DFT results

## Li3Cr2TiSe6 (C2/m)
r²SCAN results
mean Bader charge (Li): 0.90 e
mean Bader charge (Cr): 1.29 e
mean Bader charge (Ti): 1.64 e
mean Bader charge (Se): -1.15 e

## C17H19IN2O (P-1)
r2SCAN+rVV10 results
electrons per atom (filled shells, C 2p): 2.8
band centre from the valence band top (filled shells, C 2p): -5.38 eV
electrons per atom (filled shells, H 1s): 0.7
band centre from the valence band top (filled shells, H 1s): -5.83 eV
electrons per atom (filled shells, O 2p): 4.6
band centre from the valence band top (filled shells, O 2p): -3.57 eV

## LaY2Ag3 (P4/mmm)
r²SCAN results
bulk modulus: 66 GPa

## Cs3Ag2CdCl9 (P-3m1)
HSE results
theoretical band gap: 0.00 eV

## MoFeAs2 (Pmc21)
r²SCAN results
plasma frequency: 2.57 eV
rms Fermi velocity: 2.79 ×10⁵ m/s
resistivity times mean free path: 22.2 ×10⁻¹⁶ Ω m²
lowest plasma frequency: 1.58 eV
highest plasma frequency: 2.95 eV
resistivity times mean free path along best axis: 17.0 ×10⁻¹⁶ Ω m²

## Y2O(CN2)2 (C2/c)
r²SCAN results
hole mass (at 6° from the normal to the bc plane): 1.2 m_e
hole mass (at 6° from c): 1.7 m_e
hole mass (along b): 6.2 m_e

## KCrF3 (P4/mmm)
r2SCAN+U results
largest spin moment within a sphere: 3.12 μB
measured: KCrF3 (C2/m): ordered moment = 3.34 μB (for Cr, at 10 K, by neutron diffraction, on a polycrystal)

## Na3BiMg2O6 (C2/m)
r2SCAN shifted to the HSE06 gap results
refractive index at long wavelengths: 1.84
electronic permittivity: 3.39
refractive index at 589 nm: 1.89
birefringence at long wavelengths: 0.086
birefringence at 589 nm: 0.099
Abbe number: 21

## MgZr2Ni2 (P4/mbm)
r²SCAN results
interband ε2 (0.5 eV): 84
interband ε2 (0.75 eV): 59
interband ε2 (1 eV): 35
interband ε2 (1.25 eV): 33
interband ε2 (1.5 eV): 23
interband ε2 (2 eV): 20

## Sc6UO12 (R-3)
r²SCAN results
elastic constant (C11): 262 GPa
elastic constant (C12): 139 GPa
elastic constant (C13): 109 GPa
elastic constant (C33): 284 GPa
elastic constant (C44): 84.5 GPa
elastic constant (C14): -24.0 GPa

## HfTa2 (P63/mmc)
r²SCAN results
interband ε2 (0.5 eV): 102
interband ε2 (0.75 eV): 53
interband ε2 (1 eV): 40
interband ε2 (1.25 eV): 37
interband ε2 (1.5 eV): 26
interband ε2 (2 eV): 27

## Na2Al(CO3)(PO4) (P21/m)
r²SCAN results
theoretical least direct gap: 5.92 eV

## MoO2ICl (Cc)
r2SCAN+rVV10 results
mean Bader basin volume (Mo): 10.3 Å³
mean Bader basin volume (O): 14.3 Å³
mean Bader basin volume (I): 42.2 Å³
mean Bader basin volume (Cl): 31.1 Å³

## Na2Sc2TcO6 (C2/m)
r²SCAN results
electron mass (along a): 2.7 m_e
electron mass (along b): 3.6 m_e

## ZnIn5 (C2/m)
r²SCAN results
plasma frequency: 9.57 eV
rms Fermi velocity: 14.1 ×10⁵ m/s
resistivity times mean free path: 7.94 ×10⁻¹⁶ Ω m²
lowest plasma frequency: 8.93 eV
highest plasma frequency: 10.37 eV
resistivity times mean free path along best axis: 6.95 ×10⁻¹⁶ Ω m²

## Ca8Zn4Ge5Si3O28 (P1)
r²SCAN results
energy above hull: 3 meV/atom
cohesive energy: 5.44 eV/atom
density: 3.98 g/cm³